## F2 I2 Pd1 Rb2 in Pmm2, No. 25
GW (G0W0 from PBEsol) results
calculated E_gap: 2.73 eV

## Cu1 Ga4 Ni2 in I4/mmm, No. 139
HSE results
calculated E_gap: 0.00 eV

## Ga4 Mg1 P4 S1 in R3m, No. 160, lattice parameters set to CdGa4P4S values
r²SCAN results
calculated E_gap: 1.61 eV

## In1 N4 Sc3 in I4/mmm, No. 139, P = 3 GPa
DD-RSH-CAM results
calculated E_gap: 1.68 eV

## As1 Bi1 Sr1 in Cmcm, No. 63
HSE results
calculated E_gap: 0.00 eV

## Br4 I2 Rb2 Te1 in C2/m, No. 12, lattice parameters set to K2TeBr4I2 values
DFT-LDA results
calculated E_gap: 1.51 eV

## Cs2 F5 O1 Sb1 in I4mm, No. 107, lattice parameters set to Cs2BiOF5 values
HSE results
calculated E_gap: 5.00 eV

## Hf1 Nb1 S6 Sn1 in R3, No. 146
rVV10 results
calculated E_gap: 0.00 eV

## WC-type niobium mononitride, -2% equibiaxial strain in (10-10)
DFT-LDA results
calculated E_gap: 0.00 eV
measured: unstrained NbN (Fm-3m): band gap 0 eV (a metal, no gap)

## Ba3MgO in Pm-3m
HISS results
calculated E_gap: 0.00 eV

## Ga1 N3 Sc2 in P-3m1, No. 164, +1% equibiaxial strain in (0001)
TASK results
calculated E_gap: 1.62 eV

## Ag1 S4 Sc1 Zr1 in Imma, No. 74
HSEsol results
calculated E_gap: 1.32 eV

## Cu1 In1 Sc2 in P4/mmm, No. 123, P = 1 GPa
HSE03 results
calculated E_gap: 0.00 eV

## Ag1 Ga1 O8 Se2 in C2/m, No. 12
HSE results
calculated E_gap: 3.16 eV

## PdPt5Ag2 in Immm, -1.6% uniaxial strain along [001]
r²SCAN results
calculated E_gap: 0.00 eV

## Re1 S3 Se1 V1 in P3m1, No. 156
HSE06+D3(BJ) results
calculated E_gap: 0.00 eV